{"formula": "PtCo2Y5", "sg": "Fmmm, #69", "case": "Ni_Co center, 1 in 8", "xc": "BLYP", "density of electronic states g(E) within roughly 0.4 eV on either side of the Fermi level [states/eV per atom]": 0.957}
{"formula": "AlInNSb", "sg": "P3m1, #156", "xc": "PET-OMAD-S (machine-learned potential)", "heat of formation [eV atom⁻¹]": -0.01}
{"formula": "(100) NiHfGe2 surface", "sg": "Pmn21, #31", "case": "3.9 Å film", "xc": "DFT (LDA)", "remark": "doubtful: it includes the strain energy of another functional's geometry", "γ_surf [J m-2]": 1.47}
{"formula": "(100) Al6Ag5 surface", "sg": "C2/m, #12", "case": "9.3 Å film", "xc": "DFT-r2SCAN", "work function Φ [eV]": 4.15}
{"formula": "(11-20) Mg2SrF6 surface", "sg": "P-31m, #162", "case": "10.5 Å film", "xc": "DFT-HSE06", "electron affinity χ [eV]": 1.71}
{"formula": "InRh4TiMg2", "sg": "P4/mmm, #123", "case": "Si_In center, 1 in 4", "xc": "r²SCAN+D3(BJ)", "density of electronic states g(E) within roughly 0.4 eV on either side of the Fermi level [states/eV per atom]": 0.236}
{"formula": "(100) La2Se3 surface", "sg": "P21/m, #11", "case": "8.2 Å film", "xc": "DFT-HSE06", "E_vac − E_VBM [eV]": 5.69}
{"formula": "NbCuAl", "sg": "I4mm", "case": "neutral Nb vacancy, 27-atom cell, from the pure elements", "xc": "DFT-HSE06", "remark": "doubtful: it includes the strain energy of another functional's geometry", "formation enthalpy [eV]": 2.56}
{"formula": "Sn3Y4", "sg": "I-43d, #220", "case": "neutral Sn_Y center, 28-atom cell", "xc": "DFT-HSE06", "density of electronic states g(E) within roughly 0.4 eV on either side of the Fermi level [states/eV per atom]": 0.279}
{"formula": "Ga4In4As3Sb5", "sg": "Pmm2, #25", "case": "Sn_Sb center (site 2 of 5), 1 in 10", "xc": "DFT-HSE06", "remark": "doubtful", "total spin moment per cell [μB]": 0.500, "maximum spin magnetic moment on a single atom [μB]": 0.092}
{"formula": "MgPdGa", "sg": "P-62m", "case": "(10-10) surface, 14.9 Å film", "xc": "DFT-HSE06", "remark": "doubtful: it includes the strain energy of another functional's geometry", "γ_surf [J m-2]": 1.09}
{"formula": "Ge2SeTe", "sg": "R3m, #160", "case": "neutral Ge_Se center, 28-atom cell", "xc": "r²SCAN+rVV10", "average nearest-neighbor outward relaxation at the defect site [Å]": -0.111, "max. displacement of host atoms [Å]": 0.122}
{"formula": "MgFr2Se2", "sg": "Ibam, #72", "xc": "DFT-r2SCAN", "m_e* [mₑ]": 0.23}
{"formula": "AuPd3Ca2As4", "sg": "P-4m2, #115", "case": "neutral V_As center (site 2 of 3), 40-atom cell", "xc": "DFT-r2SCAN", "density of electronic states g(E) within roughly 0.4 eV on either side of the Fermi level [states/eV per atom]": 0.409}
{"formula": "PdCs2I2Cl4", "sg": "I4/mmm, #139", "xc": "DFT-r2SCAN", "atomic volume [Å3/atom]": 33.5, "experimental value": "volume 33.15 Å³/atom (diffraction)"}
{"formula": "TiZnLa2O6", "sg": "P21/c, #14", "xc": "BEEF-vdW", "remark": "doubtful: it includes the strain energy of another functional's geometry", "heat of formation [eV atom⁻¹]": -3.05}
{"formula": "(110) Cu2Au4Ba3 surface", "sg": "C2/m, #12", "case": "8.5 Å film", "xc": "DFT-r2SCAN", "average nearest-neighbour interatomic distance [Å]": 2.782, "geometric slab thickness excluding atomic radii [Å]": 7.228, "shortest nearest-neighbor distance [Å]": 2.531}
{"formula": "Mn2PtPd2Co4", "sg": "C2/m, #12", "xc": "DFT-r2SCAN", "remark": "doubtful: it includes the strain energy of another functional's geometry", "excess enthalpy over a mechanical mixture of C2/m Co4Pd3Mn2 and C2/m Co4Pt3Mn2 [meV/atom]": -2.739}
{"formula": "MgAl2SnAs4", "sg": "I-42m", "xc": "SevenNet-l3i5+D3(BJ) (machine-learned potential)", "atomic volume [Å3/atom]": 25.1}
{"formula": "BiCuO3", "sg": "P21/c, #14", "xc": "DFT-r2SCAN", "remark": "doubtful", "m_e* [mₑ]": 1.35}
{"formula": "AlB2-type MnB2", "case": "In_Mn center, 1 in 8", "xc": "AM05", "density of electronic states g(E) within roughly 0.4 eV on either side of the Fermi level [states/eV per atom]": 0.371, "spin polarisation near the Fermi level [%]": 5.25, "total spin moment per cell [μB]": 3.643, "maximum spin magnetic moment on a single atom [μB]": 2.683}
{"formula": "Hf2PtSe4Te2", "sg": "Cm", "xc": "r²SCAN+D3(BJ)", "reciprocal of the direction-averaged inverse hole effective mass [mₑ]": 0.242}
{"formula": "AsTe", "sg": "P-3m1", "case": "S substituting for As (site 1 of 3), 1 in 24", "xc": "rVV10", "calculated energy of the lowest unoccupied state relative to the highest occupied state [eV]": 0.000}
{"formula": "(10-10) NiHf6Se2 surface", "sg": "P-62m, #189", "case": "12.7 Å film", "xc": "DFT-PBEsol", "γ_surf [J m-2]": 1.43}